Calculated properties

We ran HSE06 on Au1 La1 O3 [Ama2] and found that its theoretical minimum vertical band gap is 3.567 eV.
When La2CCl2 [P-3m1] is calculated with r2SCAN+D3(BJ), the elastic stiffness coefficient c13 is 14.96 GPa, the elastic stiffness coefficient c33 is 32.46 GPa, the elastic stiffness coefficient c44 is 10.40 GPa and the Poisson's ratio (Hill) is 0.278.
When Ta8CuRuRh2 [I4/mmm] is calculated with r2SCAN (remark: without LO-TO splitting), the highest Γ-point phonon frequency is 197 cm^-1.
When NbPd [Pmma] is calculated with rMS-RPBEl, the average DOS within approximately ±0.2 eV of the Fermi level is 0.929 states/eV per atom and the average electron speed at the Fermi level is 3.778 10⁵ m/s.
When Si6 Ti1 W1 Zr1 [P2] is calculated with optB88-vdW, the average DOS within approximately ±0.2 eV of the Fermi level is 0.259 states/eV per atom.
We ran HISS on Ga1 La1 Se2 [Pm] and found that its theoretical minimum vertical band gap is 1.770 eV.
We ran SevenNet-0 (machine-learned potential) on Al1 Bi1 O3 [C2/m] (ε_biax = +2% in the (001) plane, all other strains zero) (remark: without LO-TO splitting) and found that its highest Γ-point phonon frequency is 592 cm^-1.
We ran r2SCAN on Pb2MgSnTe4 [R3m] (-2% biaxial strain in the (11-20) plane) and found that its E(ε) − E(0) is 6.750 meV/atom and its average in-plane stress (tensile positive) is -1.730 GPa.
We ran r2SCAN on Fe2 Li1 Si1 [Fm-3m] and found that its average DOS within approximately ±0.2 eV of the Fermi level is 0.938 states/eV per atom, its average electron speed at the Fermi level is 3.292 10⁵ m/s, its spin polarisation in the vicinity of the Fermi level is -70.43 % and its maximum local spin moment is 2.833 μB.
When W5Au [Cmmm] is calculated with EAM (force field) (remark: without LO-TO splitting), the highest Γ-point phonon frequency is 206 cm^-1.
When V2B3 [Cmcm] (+1% uniaxial strain along [100]) is calculated with HSE06, the theoretical electronic band gap is 0.00 eV.
When RbTaOI4 [C2] is calculated with r2SCAN+D3(BJ), the E_f is -1.58 eV atom⁻¹.
When Au1 Nb1 Ta1 Ti1 [P4mm] (cell parameters taken from HfTiNbAu) is calculated with AM05, the theoretical electronic band gap is 0.00 eV.
We ran HSE12s on Pd1 Sn1 Zr1 [F-43m] and found that its theoretical electronic band gap is 0.49 eV.
When Ir1 Sn1 Te4 [C2/m] (+4.5% uniaxial deformation along [001], cell otherwise fixed) is calculated with PET-OMAD-S (machine-learned potential), the lowest zone-center optical phonon frequency (negative if imaginary) is 53.52 cm^-1.
We ran HSE06 on Al1 In3 S4 [Pm-3m] (remark: doubtful) and found that its average DOS within approximately ±0.2 eV of the Fermi level is 0.412 states/eV per atom.
We ran HSE06 on Al2 In3 P3 Sb2 [R3m] (+1.5% shear deformation between [11-20] and [0001]) and found that its theoretical electronic band gap is 0.23 eV.
We ran HSE06+D3 on F5 V1 [P4/n] (external pressure of 1.5 GPa) and found that its cell volume per atom is 13.1 Å³/atom. When F5 V1 (Pnma) at ambient pressure is measured, the volume is 14.16 Å³/atom (diffraction).
We ran PBEsol on Hg1 Pb2 Se4 Sn1 [P2/m] and found that its cell volume per atom is 26.4 Å³/atom.
We ran r2SCAN on Cu2 Ga1 Ti1 [F-43m] and found that its average DOS within approximately ±0.2 eV of the Fermi level is 0.486 states/eV per atom, its average electron speed at the Fermi level is 4.012 10⁵ m/s, its intraband plasma frequency ω_p (isotropic average) is 4.437 eV, its (ρλ)_avg over directions is 11.50 10⁻¹⁶ Ω m² and its energy difference ΔE with respect to the Fm-3m phase is 63.02 meV/atom.
When NbO-type WN (ε_biax = +2% in the (001) plane, all other strains zero) is calculated with OFR2, the average DOS within approximately ±0.2 eV of the Fermi level is 0.298 states/eV per atom, the E(ε) − E(0) is 25.17 meV/atom and the average in-plane stress (tensile positive) is 17.06 GPa.
When As2 In4 N1 Sb1 [Pm] is calculated with LDA, the average DOS within approximately ±0.4 eV of the Fermi level is 0.145 states/eV per atom.
We ran r2SCAN on Pt3 Zn1 [Cmmm] and found that its average DOS within approximately ±0.2 eV of the Fermi level is 0.672 states/eV per atom, its average electron speed at the Fermi level is 5.400 10⁵ m/s, its intraband plasma frequency ω_p (isotropic average) is 7.152 eV and its (ρλ)_avg over directions is 6.560 10⁻¹⁶ Ω m².
When Rh2 Ta1 [Cmmm] is calculated with r2SCAN+SOC, the cell volume per atom is 14.9 Å³/atom.